cubic CdW31 in Fm-3m, No. 225 by r²SCAN -> net magnetization 0.00 μ_B/atom
monoclinic Tl5Mg7(31-3) surface in C2/m, No. 12 by r²SCAN+rVV10 -> γ_surf 0.61 J m-2
delafossite CuRhO2 in R-3m by r²SCAN -> mass density 7.04 g/cm^3, energy above the lowest-energy combination of other phases -36 meV per atom, E_coh 4.54 eV per atom
Mg3CdTe4 in P-43m by r²SCANh -> calculated E_g 2.92 eV; vs experimental value: Mg3CdTe4 (alloy, F-43m): band gap = 2.8 eV (film)
orthorhombic Ga3Sr2(010) surface in Cmcm, No. 63 by r²SCAN (remark: on (010), next to Ga and Sr) -> dissociative adsorption barrier of gas-phase H2 (r2SCAN) 0.254 eV, final-state energy for H2 dissociation onto adjacent sites (r2SCAN) -0.41 eV, E_TS for H2 dissociation in r2SCAN 0.25 eV
rhombohedral Be2PbK2F8 in R-3m, No. 166 by r²SCAN -> volume per atom 13.3 Å³/atom; vs experimental value: volume = 13.55 Å³/atom (diffraction)
hexagonal ScHCl2 in P63/mmc, No. 194 by rev-vdW-DF2 -> ΔH_f -1.77 eV per atom
Sc6TeSe3 in P21/m by r²SCAN -> shear modulus 34 GPa, E 87 GPa